First-principles data

hafnium tin oxide (HfSn3O8) (Pm, no. 6) (on the lattice of HfTi3O8) was studied in r2SCAN50, where its calculated band-gap energy equals 7.15 eV.
Within GGA-PBEsol, potassium barium molybdenum oxide (K2BaMo2O8) (R-3m, no. 166) is found to have a calculated band-gap energy of 4.44 eV.
magnesium cadmium zinc selenide (MgCdZn3Se5) (R3m, no. 160) was studied in GGA-PBEsol, where its calculated band-gap energy equals 0.93 eV.
Measurements on unstrained AgGaSe2 (chalcopyrite, I-42d) find a band gap of 1.8 eV (298 K, direct). Within GW (G0W0 from HSE06), chalcopyrite AgGaSe2 (I-42d, no. 122) (+2.4% uniaxial strain along [110], other dimensions held) is found to have a calculated band-gap energy of 1.64 eV.
Within HSE, Hf2Ru6B (Fm-3m) (on the lattice of Nb2Ru6B) is found to have a calculated band-gap energy of 0.00 eV.
In experiments on unstrained CdSe (sphalerite, F-43m), the band gap is 1.7 eV (300 K, direct). Within HSEsol, zinc-blende CdSe (+2.4% biaxial strain in the (110) plane) is found to have a calculated band-gap energy of 1.14 eV.
Y6LuScO2 (Fm-3m) was studied in HSE, where its calculated band-gap energy equals 0.00 eV.
Within HSE, CsBa2F5 (I4/mmm) is found to have a calculated band-gap energy of 7.83 eV.
Measurements on Ca2CuO3 (Immm) find a band gap of 1.7 eV (electron spectroscopy). calcium copper oxide (Ca2CuO3) (Immm, no. 71) was studied in WC, where its calculated band-gap energy equals 0.00 eV.
Pb2Zn2S3Se (R-3m, no. 166) was studied in r²SCAN (remark: doubtful: the gap is so narrow that the bands may be crossed or inverted), where its calculated band-gap energy equals 0.03 eV.
SrZn2Cl4F2 (C2/m) was studied in r²SCAN, where its calculated band-gap energy equals 4.66 eV.
Within HSE, AsVO4 (I41/amd, no. 141) is found to have a calculated band-gap energy of 2.44 eV.
In the lab, RuSi (P213) shows a band gap of 0.31 eV (activated resistivity). Within GGA-PBEsol, ruthenium silicide (RuSi) (P21/c, no. 14) is found to have a calculated band-gap energy of 0.00 eV.
Experimentally, Ga0.75In0.25Sb (alloy, F-43m) has a band gap of 0.5 eV (polycrystal, 300 K, electrical and optical). Within HISS, indium gallium antimonide (InGa3Sb4) (R3m, no. 160) is found to have a calculated band-gap energy of 0.62 eV.
the Ti-Ir-Cu compound Ti4IrCu3 (P4mm, no. 99) was studied in r²SCAN, where its calculated band-gap energy equals 0.00 eV.
Cu3As (Pm-3m) was studied in M11, where its calculated band-gap energy equals 5.79 eV.
tin carbide (SnC) (Imm2, no. 44) was studied in r²SCAN, where its calculated band-gap energy equals 0.00 eV.
the Sc-Pd-Ni-Cu compound Sc4PdNi2Cu (R-3m, no. 166) (+4.5% shear strain between [0001] and [1-100]) was studied in HSE12s, where its calculated band-gap energy equals 0.00 eV.
Measurements on unstrained AlN (zincblende, F-43m) find a band gap of 5.34 eV. aluminum nitride (AlN) (F-43m, no. 216) (+2.25% shear strain between [110] and [001]) was studied in GW (G0W0 from r2SCAN), where its calculated band-gap energy equals 4.92 eV.
Within HSE, Na2InGaSe4 (I-4) (at 0.5 GPa) is found to have a calculated band-gap energy of 2.62 eV.
Within GGA-PBEsol, Nb2Se5 (Fdd2) is found to have a calculated band-gap energy of 0.00 eV.
Ag2PbS3 (Cmc21) was studied in HSE, where its calculated band-gap energy equals 0.37 eV.
Within r2SCAN50, AlSiCN (P3m1, no. 156) is found to have a calculated band-gap energy of 7.05 eV.
Within HISS, the Mg-Ta-Au compound MgTaAu2 (I4/mmm, no. 139) (on the lattice of MgTaIr2) is found to have a calculated band-gap energy of 0.00 eV.
Within HSE, scandium hafnium oxide (Sc2HfO2) (Immm, no. 71) (on the lattice of Sc2HfN2) is found to have a calculated band-gap energy of 0.00 eV.
the Mn-Co-Ni compound MnCo2Ni2 (C2/m, no. 12) was studied in GGA-PBEsol, where its calculated band-gap energy equals 0.00 eV.
Within HSE, SrPtGa2 (R-3m) is found to have a calculated band-gap energy of 0.00 eV.
In experiments on MgO2 (Pa-3), the optical gap is 4.41 eV (nanostructure, UV-Vis absorption). pyrite-type MgO2 (-1.5% uniaxial strain along [001]) was studied in r²SCAN, where its calculated band-gap energy equals 4.68 eV.
Within HSE, the Nb-Ti-Mo compound Nb2TiMo (F-43m, no. 216) (on the lattice of Nb2WMo) is found to have a calculated band-gap energy of 0.00 eV.
HgZn3Se3Te (P3m1, no. 156) was studied in M06-SX, where its calculated band-gap energy equals 0.34 eV.
Within HISS, TiMoRu2 (Cmcm) is found to have a calculated band-gap energy of 0.00 eV.
Within r²SCAN, ZnCdSn3O8 (Cm) is found to have a calculated band-gap energy of 1.91 eV.